DFT results

- SiGeO4 (P21), (100) surface, 4.3 Å film: PBEsol theoretical lowest direct bandgap 4.428 eV
- α-cristobalite silica, (100) slab, 10.2 Å thin film: HSE06 theoretical lowest direct bandgap 3.804 eV [expt.: bulk SiO2 (P42/mnm): optical gap = 8.75 eV (single crystal, 290 K, optical absorption threshold)]
- Ge3Sn (C2/m), (110) surface, 11.9 Å film, hydrogen-capped: r²SCAN theoretical lowest direct bandgap 0.733 eV
- Sn3S4Se2 (Cm), sheet, 2 layers: PBE+D3(BJ) theoretical lowest direct bandgap 0.907 eV
- tetragonal SiS2 (I-42d), (110) surface, 11.7 Å film: HSEsol theoretical lowest direct bandgap 3.464 eV
- WMoS3Se (Pm), sheet, 1 layer: HSE06 theoretical lowest direct bandgap 2.240 eV
- Ga3PAsSb (Imm2), (100) slab, 8.1 Å thin film: HSEsol theoretical lowest direct bandgap 1.415 eV
- wurtzite GaP (P63mc), (10-10) surface, 6.7 Å film: PBE theoretical lowest direct bandgap 1.630 eV [expt.: GaP (P63mc): band gap = 2.19 eV (nanostructure, film, 10 K, photoluminescence excitation)]
- PbSnO2 (P4mm), sheet, 1 layer: LDA theoretical lowest direct bandgap 2.629 eV
- ZnGeN2 (R3m), (11-20) surface, 6.4 Å film: PBEsol theoretical lowest direct bandgap 0.752 eV [expt.: bulk ZnGeN2 (Pna21): band gap = 3.2 eV (powder, diffuse reflectance at room temperature)]
- ordered Ga0.5Al1.5O3 (R-3), (11-20) slab, 7.3 Å thin film: PBE0@PBE theoretical lowest direct bandgap 5.570 eV [expt.: Ga0.5Al1.5O3 (alloy, R-3c): band gap = 7.88 eV (film, XPS energy-loss onset)]
- C40 chromium disilicide: HSE06 theoretical lowest direct bandgap 1.599 eV [expt.: smallest direct gap = 0.67 eV (optical absorption)]
- LiSi2N3 (Cmc21): PBE0@PBE theoretical lowest direct bandgap 7.792 eV
- B2AsSb (R3m), (11-20) slab, 8.9 Å thin film: RPBE theoretical lowest direct bandgap 0.626 eV
- CdCl2 (cadmium chloride) (R-3m), atomically thin sheet, thickness of 3 layers: HSE06 theoretical lowest direct bandgap 4.853 eV [expt.: bulk CdCl2 (R-3m): band gap = 6.4 eV (single crystal, near-normal-incidence reflectance)]
- cinnabar (HgS) (P3221), (10-10) surface, 4.8 Å film: HSE06 (remark: doubtful: a label or description may not fit the structure that was computed) theoretical lowest direct bandgap 2.209 eV [expt.: bulk HgS (P3221): band gap = 2.0 eV]